With r²SCAN, we obtain for Ir₂N (Fm-3m) a DOS within ~0.2 eV of EF of 0.613 states/eV per atom, an average electron speed at the Fermi level of 5.664 10⁵ m/s, a direction-averaged Drude plasma frequency of 6.937 eV and a ρ × λ (directional average) of 6.955 10⁻¹⁶ Ω m². Calculations on A15 Mo3Al (Pm-3n) with GGA-PBE yield a DOS within ~0.2 eV of EF of 0.460 states/eV per atom. With MS2, we obtain for Heusler LuNi₂Sn a DOS within ~0.2 eV of EF of 0.632 states/eV per atom and an average electron speed at the Fermi level of 3.975 10⁵ m/s. With GGA-PBEsol, we obtain for A15 Nb₃Sn ((001) biaxial strain, ε∥ = +1.5%, ε⊥ = 0) a DOS within ~0.2 eV of EF of 1.375 states/eV per atom and an average in-plane stress (σxx + σyy)/2 (tensile > 0) of 5.022 GPa. Calculations on CaPb₂Bi₂ (P-3m1) with DFT-LDA (remark: doubtful) yield a DOS within ~0.2 eV of EF of 0.439 states/eV per atom. Calculations on CaPd2 (Fd-3m) (on the lattice of CaAl2) with vdW-DF-C09 yield a DOS within ~0.2 eV of EF of 0.547 states/eV per atom. With GGA-PBEsol, we obtain for Cu₃Sn (P6₃/mmc) (using the Ni₃Sn cell parameters) a DOS within ~0.2 eV of EF of 0.240 states/eV per atom. Calculations on zinc-blende Sn₀.₅Ge₀.₅ (+3% (001) biaxial strain) with WC yield a DOS within ~0.2 eV of EF of 0.074 states/eV per atom, an elastic strain energy of 12.14 meV per atom and an average in-plane stress (σxx + σyy)/2 (tensile > 0) of 2.182 GPa. With vdW-DF2, we obtain for NbRuRhCu (P4mm) a DOS within ~0.2 eV of EF of 0.406 states/eV per atom and an average electron speed at the Fermi level of 4.405 10⁵ m/s. With GGA-PBEsol, we obtain for hcp Zn (P63/mmc) (+3.6% uniaxial strain along [11-20], other dimensions held) a DOS within ~0.2 eV of EF of 0.243 states/eV per atom, an average electron speed at the Fermi level of 12.72 10⁵ m/s, a direction-averaged Drude plasma frequency of 9.359 eV and a ρ × λ (directional average) of 8.291 10⁻¹⁶ Ω m². Measurements on unstrained Zn (P63/mmc) find a plasma energy of 10 eV. With GGA-PBEsol, we obtain for B2 RhAl (Pm-3m) a DOS within ~0.2 eV of EF of 0.279 states/eV per atom, an average electron speed at the Fermi level of 5.042 10⁵ m/s, a Hill shear modulus of 100.4 GPa, a VRH-averaged elastic modulus E of 260.4 GPa, a c11 of 315.6 GPa and a c12 of 162.4 GPa. With AM05, we obtain for hexagonal close-packed Ti (-1.6% (0001) biaxial strain) a DOS within ~0.2 eV of EF of 1.071 states/eV per atom, an average electron speed at the Fermi level of 2.719 10⁵ m/s, a direction-averaged Drude plasma frequency of 3.855 eV, an in-plane Drude plasma frequency of 3.740 eV, an unscreened plasma frequency along c of 4.076 eV and a ρ × λ (directional average) of 11.57 10⁻¹⁶ Ω m². When unstrained Ti (P63/mmc) is measured, the plasma energy is 2.52 eV (Drude fit by eye to infrared optical constants). With r²SCAN, we obtain for AlB2-type ScB2 (P6/mmm) a DOS within ~0.2 eV of EF of 0.281 states/eV per atom, an average electron speed at the Fermi level of 6.307 10⁵ m/s, a direction-averaged Drude plasma frequency of 5.566 eV, an in-plane Drude plasma frequency of 5.702 eV, an unscreened plasma frequency along c of 5.284 eV and a ρ × λ (directional average) of 10.62 10⁻¹⁶ Ω m². Calculations on cubic Laves phase LuAl₂ (Fd-3m) with PBEsol+SOC yield a DOS within ~0.2 eV of EF of 0.590 states/eV per atom. With TPSS, we obtain for rock-salt TaC (Fm-3m) a DOS within ~0.2 eV of EF of 0.315 states/eV per atom and an average electron speed at the Fermi level of 9.592 10⁵ m/s. With DFT-LDA, we obtain for Heusler MgNi₂In a DOS within ~0.2 eV of EF of 0.553 states/eV per atom and an average electron speed at the Fermi level of 6.085 10⁵ m/s.